Task: estimate the DFT (PBEsol) result for Mo2Si3C5 (space group R3m, #160) ((0001)-plane biaxial strain: +2%) (remark: without LO-TO splitting).
Answer: highest phonon wavenumber at q = 0 (without LO–TO splitting) 817 1/cm

Q: What does DFT (r2SCAN) give for ZrAuGa2 intermetallic (space group P4/mmm, #123) (under 1.5 GPa) (remark: without LO-TO splitting)?
A: The highest phonon wavenumber at q = 0 (without LO–TO splitting) is 229 1/cm.

Q: What does DFT (r2SCAN) give for Na3HF2 (space group Immm) (-0.8% uniaxial strain along [001]) (remark: without LO-TO splitting)?
A: The highest phonon wavenumber at q = 0 (without LO–TO splitting) is 836 1/cm.

Task: estimate the DFT (r2SCAN) result for hexagonal barium dibromide (remark: without LO-TO splitting).
Answer: highest phonon wavenumber at q = 0 (without LO–TO splitting) 139 1/cm

Task: estimate the DFT (PBEsol) result for mercury zinc telluride (HgZnTe2) (space group P3m1, #156) (remark: without LO-TO splitting).
Answer: highest phonon wavenumber at q = 0 (without LO–TO splitting) 181 1/cm

Task: estimate the hybrid DFT (HSE06) result for TiCu2Al intermetallic (space group Fm-3m, #225) (remark: without LO-TO splitting).
Answer: highest phonon wavenumber at q = 0 (without LO–TO splitting) 291 1/cm

Task: estimate the hybrid DFT (HSE06) result for hafnium iridium boride (HfIr2B2) (space group I4/mmm, #139) (remark: without LO-TO splitting).
Answer: highest phonon wavenumber at q = 0 (without LO–TO splitting) 614 1/cm

Task: estimate the DFT (PBEsol) result for LuC3O6H3 (space group R3m, #160) (remark: without LO-TO splitting).
Answer: highest phonon wavenumber at q = 0 (without LO–TO splitting) 2951 1/cm

Task: estimate the DFT (r2SCAN) result for In4GaPAs4 (space group Imm2, #44) (remark: without LO-TO splitting).
Answer: highest phonon wavenumber at q = 0 (without LO–TO splitting) 318 1/cm

Task: estimate the DFT (PBEsol) result for ZnAl4As4S (space group R3m, #160) ((0001)-plane biaxial strain: +0.8%) (remark: without LO-TO splitting).
Answer: highest phonon wavenumber at q = 0 (without LO–TO splitting) 440 1/cm

Task: estimate the DFT (r2SCAN) result for L21 ZrPd2In (remark: without LO-TO splitting).
Answer: highest phonon wavenumber at q = 0 (without LO–TO splitting) 166 1/cm

Q: What does DFT-LDA give for LaH2Br (space group R-3m, #166) (under 3 GPa) (remark: without LO-TO splitting)?
A: The highest phonon wavenumber at q = 0 (without LO–TO splitting) is 1178 1/cm.

Task: estimate the DFT (PBEsol) result for cadmium zinc sulfide (CdZnS2) (space group P-4m2, #115) (+1.6% strain along the [001] axis, no transverse cell relaxation) (remark: without LO-TO splitting).
Answer: highest phonon wavenumber at q = 0 (without LO–TO splitting) 301 1/cm

Task: estimate the DFT (PBEsol) result for magnesium zinc oxide (Mg3Zn2O5) (space group C2/m, #12) ((010)-plane biaxial strain: -1.5%) (remark: without LO-TO splitting).
Answer: highest phonon wavenumber at q = 0 (without LO–TO splitting) 564 1/cm

Task: estimate the PET-MAD-S 1.6 (machine-learned potential) result for calcium aluminum silicide (Ca2AlSi) (space group Amm2, #38) (remark: without LO-TO splitting).
Answer: highest phonon wavenumber at q = 0 (without LO–TO splitting) 341 1/cm

Q: What does hybrid DFT (HSE06) give for Ca2O2Cl3 (space group C2/m, #12) (uniaxial strain ∥ [100]: -1%) (remark: without LO-TO splitting)?
A: The highest phonon wavenumber at q = 0 (without LO–TO splitting) is 1229 1/cm.

Q: What does r2SCAN+D4 give for Ba4P2IBr (space group P2/m) (remark: without LO-TO splitting)?
A: The highest phonon wavenumber at q = 0 (without LO–TO splitting) is 232 1/cm.

Task: estimate the r2SCAN+D4 result for Zn2Si2PAs3 (space group C2, #5) ((001)-plane biaxial strain: +3%) (remark: without LO-TO splitting).
Answer: highest phonon wavenumber at q = 0 (without LO–TO splitting) 427 1/cm

Task: estimate the PET-OMat-S (machine-learned potential) result for VSb2 (vanadium diantimonide) (space group I4/mcm, #140) ((110)-plane biaxial strain: -1%) (remark: without LO-TO splitting).
Answer: highest phonon wavenumber at q = 0 (without LO–TO splitting) 253 1/cm

Q: What does DFT (r2SCAN) give for MgZn3Se3Te (space group Amm2, #38) ((001)-plane biaxial strain: +3%) (remark: without LO-TO splitting)?
A: The highest phonon wavenumber at q = 0 (without LO–TO splitting) is 274 1/cm.

Q: What does DFT (PBEsol) give for Mg2AgZn2Hg intermetallic (space group C2/m, #12) ((001)-plane biaxial strain: +2.25%) (remark: without LO-TO splitting)?
A: The highest phonon wavenumber at q = 0 (without LO–TO splitting) is 239 1/cm.

Q: What does rVV10 give for indium gallium selenide (In3GaSe4) (space group R3m, #160) (remark: without LO-TO splitting)?
A: The highest phonon wavenumber at q = 0 (without LO–TO splitting) is 241 1/cm.

Q: What does DFT (r2SCAN) give for silver mercury thallium telluride (AgHg2TlTe4) (space group I-42m, #121) (remark: without LO-TO splitting)?
A: The highest phonon wavenumber at q = 0 (without LO–TO splitting) is 139 1/cm.

Q: What does DFT (r2SCAN) give for BeSe (beryllium selenide) (space group P42/mnm, #136) (uniaxial strain ∥ [001]: +2%) (remark: without LO-TO splitting)?
A: The highest phonon wavenumber at q = 0 (without LO–TO splitting) is 555 1/cm.
In the lab, BeSe (F-43m) shows a highest zone-centre phonon of 501 cm⁻¹ (film, Raman scattering).